DFT-PBE gives WC-type molybdenum monophosphide (under biaxial strain of -1% in the (10-10) plane) (remark: without LO-TO splitting) a highest optical phonon frequency at Γ of 408 cm⁻¹. When unstrained MoP (P-6m2) is measured, the highest zone-centre phonon is 409 cm⁻¹ (single crystal, Raman at room temperature). DFT-PBEsol gives Ba2RuTaO6 (space group Fm-3m) (remark: without LO-TO splitting) a highest optical phonon frequency at Γ of 785 cm⁻¹. rev-vdW-DF2 predicts that ZnSnO2 (space group P4mm) (remark: without LO-TO splitting) has a highest optical phonon frequency at Γ of 520 cm⁻¹. DFT-PBEsol gives θ-CuGa2 (under biaxial strain of +1.5% in the (001) plane) (remark: without LO-TO splitting) a highest optical phonon frequency at Γ of 249 cm⁻¹. DFT-PBE predicts that fluorite-type strontium difluoride (remark: without LO-TO splitting) has a highest optical phonon frequency at Γ of 271 cm⁻¹. In the lab, it shows a highest zone-centre phonon of 383 cm⁻¹ (fluorite, 300 K). Stillinger-Weber (force field) gives ordered Cd0.25Hg0.5Zn0.25Te (space group Pmm2) (remark: without LO-TO splitting) a highest optical phonon frequency at Γ of 257 cm⁻¹. DFT-PBEsol predicts that ZrSiC2 (space group P3m1) (remark: without LO-TO splitting) has a highest optical phonon frequency at Γ of 765 cm⁻¹. optB88-vdW gives GaBSb2 (space group P-4m2) (remark: without LO-TO splitting) a highest optical phonon frequency at Γ of 499 cm⁻¹. MACE-MPA-0 (machine-learned potential) gives Cs2InYBr6 (space group Fm-3m) (remark: without LO-TO splitting) a highest optical phonon frequency at Γ of 167 cm⁻¹. DFT-PBEsol gives magnesium germanium nitride (space group P3m1) (remark: without LO-TO splitting) a highest optical phonon frequency at Γ of 817 cm⁻¹. DFT-PBEsol gives ordered Mg0.5Zn0.5O (space group P3m1) (external pressure of 10 GPa) (remark: without LO-TO splitting) a highest optical phonon frequency at Γ of 604 cm⁻¹. PET-OMAD-S (machine-learned potential) gives ordered TiTa0.5Nb0.5Ru2 (space group P4/mmm) (remark: without LO-TO splitting) a highest optical phonon frequency at Γ of 292 cm⁻¹. PBE+D3 gives LiAgIn2Te4 (space group I-4) (remark: without LO-TO splitting) a highest optical phonon frequency at Γ of 338 cm⁻¹. MACE-MPA-0 (machine-learned potential) predicts that In3Ga2AlSb6 (space group Cm) (remark: without LO-TO splitting) has a highest optical phonon frequency at Γ of 283 cm⁻¹. DFT-r2SCAN predicts that dialuminum trisulfide (space group Cc) (same cell size and shape as Ga2S3) (remark: without LO-TO splitting) has a highest optical phonon frequency at Γ of 507 cm⁻¹. rigid-ion Morse (force field) predicts that CaZnO2 (space group R-3m) (remark: without LO-TO splitting) has a highest optical phonon frequency at Γ of 636 cm⁻¹.